Simulation summary

orthorhombic calcium neptunate [Cmmm] | r2SCAN+U | largest site-resolved magnetic moment: 0.95 μ_B | μ_0M_s: 0.00 T | energy advantage of parallel spin alignment over the best alternative arrangement: -5 meV per magnetic atom
orthorhombic Cs₅SnBi₂P [Pnma], temperature: 300 | r2SCAN+rVV10 | maximum directional lattice thermal conductivity at 300 K from the Boltzmann transport equation with r2SCAN: 0.32 W/mK | isotropic average of the lattice thermal conductivity tensor at 300 K without isotopic disorder (phonon Boltzmann equation, r2SCAN meta-GGA): 0.27 W/mK | four-phonon contribution to the total scattering rate of heat-carrying phonons at 300 K (BTE, r2SCAN): 15.6 % | thermal-conductivity-weighted median phonon mean free path at 300 K from r2SCAN BTE calculations: 8.2 nm | r2SCAN phonon thermal conductivity in the a direction at 300 K from Boltzmann transport theory: 0.22 W/mK | b-axis κl at T = 300 K obtained by solving the BTE with the r²SCAN functional: 0.32 W/mK
Cs4NaLu3Ta2O12 [P21212] | r2SCANh | formation energy from the elements: -2.93 eV atom⁻¹
trigonal Pd₅CuZn₃ [P-31m] | r2SCAN | bulk elastic modulus: 165 GPa
monoclinic CaCuPt₂O₆ [C2/m] | r2SCAN+U | phonon mean free path at 50% cumulative lattice thermal conductivity at 300 K (BTE, r2SCAN+U): 54.8 nm | Γ_4ph/Γ_total of heat-carrying phonons at 300 K (r2SCAN+U, BTE): 4.0 %
Ni2BeSi3 [P-4m2] | r2SCAN | bulk elastic modulus: 167 GPa
CdIr2Se4 [P-3m1] | Boltzmann equation in the hybrid HSE06 | proportion of lattice thermal conductivity due to interband phonon tunnelling at 300 K (Boltzmann transport, HSE06): 18.12 % | ratio of largest to smallest principal lattice thermal conductivity at 300 K from the phonon Boltzmann equation at the HSE06 level: 3.30 | phonon thermal conductivity κph in the direction where it is lowest, from the Boltzmann equation with HSE06 at 300 K: 0.56 W/mK | mean ratio of phonon linewidth to phonon frequency at 300 K from the Boltzmann equation with HSE06 force constants: 4.40 % | direction-averaged lattice thermal conductivity κ_lat at 300 K from the HSE06 phonon BTE: 1.43 W/mK | HSE06 mean lattice thermal conductivity κ_lat at 300 K including boundary scattering in 50 nm grains: 1.1 W/mK
triclinic CuAl₂Si₂As₅ [P1], (1-10) surface plane | r2SCAN (remark: may be polar) | γ_surf: 0.83 J/m^2
PbHfO3 [R3c], temperature: 300 | Boltzmann equation in r2SCAN | mean relative spectral width of the phonon modes at 300 K from Boltzmann transport theory at the r²SCAN level: 8.57 %
Ga2SnSe3 [R3m] | HSE06 | calculated bandgap: 1.44 eV
orthorhombic K₂Ag₂Au [Immm] | r2SCAN+rVV10 | hyperbolic bandwidth: 1.49 eV | chroma: 2 | L* value: 76 | a* (CIE 1976 L*a*b*): -1 | CIELAB b*: -2 | smallest eigenvalue of the plasma frequency tensor: 2.92 eV
CuNb3O8 [P-1] | HSE06 | calculated minimum vertical gap between the valence and conduction bands: 1.87 eV [experiment: CuNb3O8 (P21/c): smallest direct gap 1.45 eV (powder, optical absorption edge)]
monoclinic AuInSiTe₄ [C2] | r2SCAN+rVV10 | maximum directional lattice thermal conductivity at 300 K from the Boltzmann transport equation with r2SCAN: 1.67 W/mK
tetragonal lutetium tetraboride [P4/mbm] | r2SCAN | G-modulus: 133 GPa | elastic modulus: 322 GPa
cubic ScZr₆N₈ [Fm-3m] | r2SCAN | mass density: 6.25 g/cm^3 | energy relative to competing phases: 28 meV/atom | cohesive energy: 6.99 eV atom⁻¹ | D(EF): 0.16 per eV per atom
CsBeSb [I4/mmm] | r2SCAN+rVV10 | formation energy from the elements: -0.20 eV atom⁻¹
Li3B2C6 [Fmm2] | PBEsol | volume: 7.7 Å^3/atom
hexagonal CdI [P6₃/mmc] | HSE06+D3 | position of the strongest Raman peak above 50 cm⁻¹ (HSE06): 91 1/cm | HSE06-calculated scattering efficiency S of the strongest Raman band above 50 cm⁻¹: 3694.8 10⁻⁹ per cm and steradian | total Raman dS/dΩ (HSE06, non-LO modes with ω > 50 cm⁻¹): 4173.1 10⁻⁹ per cm and steradian | area of the most intense Raman band as a percentage of the total spectral area (HSE06): 89 % | maximum phonon frequency ω_max at Γ (HSE06, no NAC): 203 1/cm
monoclinic InSn₃As [Cc] | r2SCAN+rVV10 | formation energy from the elements: -0.05 eV atom⁻¹
trigonal Au₂Al₇N₇ [P3m1] | r2SCAN | transparency bandwidth above the lowest plasmon energy: 0.00 eV | hyperbolic bandwidth: 0.33 eV | chroma: 13 | L* value: 57 | a* (CIE 1976 L*a*b*): 2 | CIELAB b*: -13
rhombohedral Li₂SrZr₂N₄ [R-3m], temperature: 300, bands: hse06, carriers: electrons, doping: 19 | AMSET without the carriers' screening of phonons (r2SCAN's bands fitted to HSE06's, with spin-orbit coupling) | Seebeck coefficient calculated with AMSET at 300 K and an electron concentration of 10¹⁹ cm⁻³: -271 uV/K | n-type PF_max at 300 K calculated with AMSET: 13.3 μW/(cm K²) | n-type PF_max at 300 K (AMSET, best axis): 16.9 μW/(cm K²) | AMSET n-type PF_best/PF_worst at 300 K and the optimal doping for the best axis: 2.8 | maximum figure of merit zT under electron doping at 300 K using an assumed lattice thermal conductivity: 0.37
lithiated spinel LiTiO₂, bands: r2scan, kelvin: 600 | r2SCAN+DMFT on the frontier bands at 600 K, paramagnetic | paramagnetic gap from DMFT on the frontier bands: 0.0 eV
rhombohedral Li₂SnSe₂Cl₂ [R-3m] | r2SCAN | volume: 23.9 Å^3/atom
cubic ordered Mg₀.₇₅Hg₀.₂₅Po [P-43m], temperature: 300 | Boltzmann equation in r2SCAN+rVV10 | mean κ_lat at T = 300 K obtained by solving the phonon Boltzmann equation with r2SCAN force constants: 0.80 W/mK | κ_lat along the lowest-conductivity axis (T = 300 K, BTE, r²SCAN): 0.80 W/mK | lattice thermal conductivity anisotropy ratio κ_max/κ_min at 300 K (BTE, r2SCAN): 1.00 | r2SCAN+vdW average phonon linewidth-to-frequency ratio at 300 K: 4.6 % | ratio of coherence conductivity κc to total lattice thermal conductivity κL at 300 K (BTE with the r2SCAN functional): 10.41 %
rhombohedral Gd₂ZnAs₂O [R-3m], gap: HSE06, wavelength: 248, period: 100, width: 30, height: 150 | r2SCAN with the gap of HSE06, with independent particles | n_film(248 nm): 2.34 | 248 nm k value of the film: 1.94
tetragonal Ga₄GeSiTe₂ [I-42m] | r2SCAN+rVV10 | net spin moment: 0.00 Bohr magnetons per atom
hexagonal ScMgTiB₆ [P6/mmm] | anisotropic Eliashberg theory in r2SCAN | anisotropic Migdal–Eliashberg critical temperature Tc calculated with r²SCAN: 43.5 K
rhombohedral Sn₄As [R-3m], (11-23) surface plane | r2SCAN | γ_surf: 0.46 J/m^2
Rb2Pt3S4 [Fmmm] | r2SCAN | volume: 25.4 Å^3/atom [experiment: volume 25.59 Å³/atom (diffraction)]
monoclinic Zn₂Si₂SbAs₃ [C2] | strained cells' levels (r2SCAN, without spin-orbit coupling) | valence-band deformation potential: 1.5 eV
orthorhombic K₂SnCl₂F₂ [Pnma] | r2SCAN | electronic contribution to the dielectric constant from r2SCAN: 2.68
monazite cerium(III) vanadate | r2SCAN+U | G-modulus: 43 GPa | elastic modulus: 113 GPa